(100) theta-Al2O3 surface, 17.2-Å-thick slab; HSE06@PBE; IP: 8.19 eV
CaF2-type PtAl2; DFT-PBE; density of states N(E) averaged over approximately E_F ± 0.2 eV: 0.396 states/eV per atom; mean magnitude of the group velocity on the Fermi surface: 9.898 10⁵ m/s
MgSnP2 (I-42d), neutral Mg vacancy, 32-atom cell, from the pure elements; DFT-PBEsol (remark: doubtful: it includes the strain energy of another functional's geometry); defect formation enthalpy ΔH_f: 4.01 eV
(11-20) W2GeSi surface (P-6m2), 4.7-Å-thick slab; PET-OMat-S (machine-learned potential); surface energy per unit area: 1.83 J/m²
RbGdSe2 (R-3m); MACE-MPA-0 (machine-learned potential); mean atomic volume: 32.1 Å3/atom; vs observed: volume = 30.84 Å³/atom (153 K, diffraction)
insoluble anhydrite (CaSO4), (100) surface plane, 10.5-Å-thick slab; PBEsol0; conduction band minimum below the vacuum level: 0.95 eV
MoSSe (Pnma); CHGNet 0.3.0+D3(BJ) (machine-learned potential); mean atomic volume: 18.5 Å3/atom
TiMoTe4 (P-6m2), Sb-on-Mo substitution, 1 in every 4 substituted; rev-vdW-DF2; substitutional energy: 2.63 eV